Calculated properties

ScPtPdCu (Pmmm, No. 47) / PET-OMat-S (machine-learned potential) / heat of formation: -0.80 eV atom⁻¹
Pt2AgIn4 (R-3m, No. 166) / MACE-MPA-0 (machine-learned potential) / compression modulus: 65 GPa
Sr2AsBr (R-3m, No. 166) / LDA / min. optical phonon freq. at Γ (imag. as negative): 81.47 cm⁻¹
InAl3P3Sb (Pmm2, No. 25), uniaxial [001] strain of +2% / rSCAN (remark: doubtful) / hole conductivity effective mass (directional harmonic mean): 0.385 m_e
beta-oxygen (O), (0001) biaxial strain, ε = +2% / HSE06+D3 / electron effective mass: 2.70 m_e
BiNbO4 (bismuth orthoniobate) (I41/amd, No. 141) / DSH / theoretical direct band gap: 5.149 eV [measured: BiNbO4 (P-1): optical gap = 3.36 eV (at an unstated temperature, by diffuse reflectance, on a polycrystal)]
Mo2TaSe2Te4 (P3m1, No. 156), in the Mo2VSe2Te4 lattice / r2SCAN+rVV10 / electronic density of states near the Fermi level (within about 0.2 eV): 0.442 states/eV per atom
Ba3FeTa2O9 (P-3m1, No. 164), (0001) biaxial strain, ε = -1.5% / r²SCAN (remark: doubtful: the run may have ended in a false, metastable or unconverged electronic or spin state) / electronic density of states near the Fermi level (within about 0.4 eV): 0.167 states/eV per atom / spin polarisation in the vicinity of the Fermi level: -99.94 %